DFT results

Ga3AlN4 in P3m1, neutral N vacancy (site 3 of 4), 32-atom cell | GGA-PBE (remark: doubtful) | net magnetic moment of the simulation cell (spin only): 0.496 μB | maximum atom-resolved spin moment: 0.038 μB
D019 ZrNi$_{3}$, neutral vacancy on the zirconium sublattice, 24-atom cell | GGA-PBEsol | density of electronic states g(E) within roughly 0.4 eV on either side of the Fermi level: 1.142 states/eV per atom
NaLi$_{2}$Sc$_{3}$N$_{3}$Cl$_{3}$ in Cm, monoclinic | HSEsol | calculated smallest direct gap: 4.808 eV
TaTiS2Se2 in C2/m, sheet, 1 layer | PET-OMat-S (machine-learned potential) (remark: doubtful: it includes the strain energy of another functional's geometry) | E$_{f}$: -1.08 eV per atom
Y$_{2}$Sc$_{2}$InN$_{5}$ in C2/m, monoclinic | GGA-PBEsol | aggregate shear-wave velocity V$_{S}$: 4.496 km s⁻¹ | Debye temperature from elastic wave velocities: 635.4 K
Cu$_{2}$GaAlO$_{4}$ in P-3m1, trigonal, zinc replacing aluminum, under -1.2% of biaxial strain in the (0001) plane, 1 in 4 | MACE-MPA-0 (machine-learned potential) | substitutional energy: 4.91 eV
Zn2PI in R3m, sheet, 1 layer | HSE06+D3(BJ) | calculated band gap: 2.05 eV
InSbSeTe$_{2}$ in R3m, rhombohedral, free-standing 2D crystal, 1 layer | r²SCAN+rVV10 (remark: doubtful) | ionization energy: 4.74 eV
Li$_{8}$Na$_{4}$HgPb$_{3}$ in Pm-3m, cubic | GGA-PBEsol | calculated band gap: 0.00 eV
ordered Sc$_{0.8}$Al$_{0.2}$N in C2/m, monoclinic, (100)-oriented surface, 4.5 Å film | GGA-PBE | average nearest-neighbor distance: 1.970 Å | geometric slab thickness excluding atomic radii: 3.009 Å | shortest interatomic distance: 1.896 Å
In$_{2}$GaAl$_{2}$As$_{5}$ in R3m, rhombohedral | PET-MAD-S 1.6 (machine-learned potential) | G$_{VRH}$: 32.70 GPa | E$_{VRH}$: 83.49 GPa | ν$_{VRH}$: 0.277 | estimated Vickers hardness (empirical correlation): 4.938 GPa | polycrystalline longitudinal sound velocity: 4.684 km s⁻¹ | aggregate shear-wave velocity V$_{S}$: 2.603 km s⁻¹
ordered In$_{0.5}$Al$_{0.5}$N in P3m1, trigonal, (11-20)-oriented surface, 6.6 Å film | PBE+D4 | calculated smallest direct gap: 1.225 eV [lab value: In0.5Al0.5N (alloy, wurtzite, P63mc): optical gap = 2.56 eV (film, sputtered on sapphire, degenerate n-type 10^20-10^21 cm-3, Burstein-Moss shifted)]
W$_{2}$CoPtP$_{2}$ in Pmn2$_{1}$, orthorhombic | MACE-MPA-0 (machine-learned potential) | G$_{VRH}$: 37.93 GPa | E$_{VRH}$: 108.3 GPa
ZrS$_{2}$ in P-3m1, trigonal, free-standing 2D crystal, 3 layers | HSE06@PBE | ionization energy: 6.91 eV [lab value: ZrS2 (P-3m1): ionisation energy = 6.9 eV (single crystal, (001) face, photoemission threshold)]
wurtzite AlP in P63mc, neutral Al-on-P antisite, 36-atom cell, P-rich | r²SCAN | formation energy E$_{f}$: 6.27 eV
ordered Sn$_{0.25}$Si$_{0.75}$O$_{2}$ in C2, monoclinic | GGA-PBEsol (remark: doubtful: two programs disagree under PBEsol) | ν$_{VRH}$: -0.105 | polycrystalline longitudinal sound velocity: 3.788 km s⁻¹
WGeSi in I4mm, tetragonal, (110)-oriented surface, 7.0 Å film | GGA-PBE | average nearest-neighbor distance: 2.552 Å | geometric slab thickness excluding atomic radii: 5.125 Å | shortest interatomic distance: 2.498 Å
Sr$_{2}$ZrSnO$_{6}$ in C2/m, monoclinic | rigid-ion Morse (force field) | G$_{VRH}$: 76.16 GPa | E$_{VRH}$: 196.5 GPa | maximum zone-centre vibrational frequency of the computational cell: 899.2 cm⁻¹ | ΔE$_{mix}$ vs. Imma SrSnO$_{3}$ and Imma SrZrO$_{3}$: 0.863 meV per atom
Si$_{2}$CGe in Pmn2$_{1}$, orthorhombic, (100)-oriented surface, 4.9 Å film | GGA-PBEsol | density of electronic states g(E) within roughly 0.2 eV on either side of the Fermi level: 0.395 states/eV per atom
ordered Hf$_{0.5}$Ti$_{0.5}$Se$_{2}$ in P2$_{1}$/m, monoclinic | GGA-PBE | calculated band gap: 0.35 eV
K$_{4}$ZnAs$_{2}$ in R-3m, rhombohedral, neutral lithium interstitial, 28-atom cell | GGA-PBEsol (remark: doubtful: the moment doesn't fit the electron count, so bands are partly filled on this k-mesh) | net magnetic moment of the simulation cell (spin only): 0.750 μB | maximum atom-resolved spin moment: 0.024 μB
Al, slab model of the (0001) surface, about 12 Å thick, with Cu for the outermost Al | GGA-PBE | average nearest-neighbor distance: 2.606 Å | thickness between the outermost atoms: 8.495 Å | distance from a substituted site to the nearest host atom in the film: 2.550 Å
Ni2Pd2Pt2Si3 in Amm2 | WC (remark: doubtful: it includes the strain energy of another functional's geometry) | E$_{f}$: -0.61 eV per atom
CoPd$_{2}$Ni$_{2}$ in I4mm, tetragonal, (110)-oriented surface, 3.7 Å film | GGA-PBEsol | average nearest-neighbor distance: 2.386 Å | geometric slab thickness excluding atomic radii: 2.009 Å | shortest interatomic distance: 2.270 Å